rev-vdW-DF2 predicts that Hf2ZrPt3Al3 in Amm2 (remark: doubtful: it includes the strain energy of another functional's geometry) has a heat of formation of -1.07 eV per atom.

HSE gives L21 ScPd2Ga (remark: doubtful: it includes the strain energy of another functional's geometry) a heat of formation of -1.04 eV per atom.

GGA-PBEsol gives Ta5VFeIr in Pmm2 a heat of formation of -0.26 eV per atom.

r²SCAN gives Ti8TaWCo6 in I4/mmm a heat of formation of -0.19 eV per atom.

r²SCAN predicts that ordered Zr0.25Ti0.75NH in I4mm has a heat of formation of -0.89 eV per atom.

HSE predicts that CsLiZrF6 in P312 has a heat of formation of -3.58 eV per atom.

TPSS gives FrK2Au3Bi2 in R-3m (remark: doubtful: it includes the strain energy of another functional's geometry) a heat of formation of -0.31 eV per atom.

HSE gives ordered Cd0.6Zn0.4Se0.6Te0.4 in Cm a heat of formation of -0.70 eV per atom.

r²SCAN gives LaLu3Cr4C2Si4 in Amm2 a heat of formation of -0.43 eV per atom.

GGA-PBEsol gives ordered Sc2PSe0.5S0.5 in C2/c a heat of formation of -1.77 eV per atom.

r²SCAN predicts that ordered Si0.5Ge0.3Sn0.2 in Cm has a heat of formation of 0.08 eV per atom.

r2SCAN+D3(BJ)+SOC predicts that ordered Zr4PtIn1.5Ga1.5 in I4/mmm (remark: doubtful: it includes the strain energy of another functional's geometry) has a heat of formation of -0.62 eV per atom.

r²SCAN predicts that CaGeO3 wollastonite has a heat of formation of -2.52 eV per atom. In experiments on it, the formation enthalpy is -1280 kJ/mol (298 K, thermochemical tables).

r²SCAN predicts that V3CoNi2 in P4/mmm has a heat of formation of -0.14 eV per atom.

vdW-DF3-opt1 gives Sc2CuGe2 in C2/m (remark: doubtful: it includes the strain energy of another functional's geometry) a heat of formation of -0.74 eV per atom.

GGA-PBEsol gives HgZn2Te3 in I-4m2 a heat of formation of -0.31 eV per atom.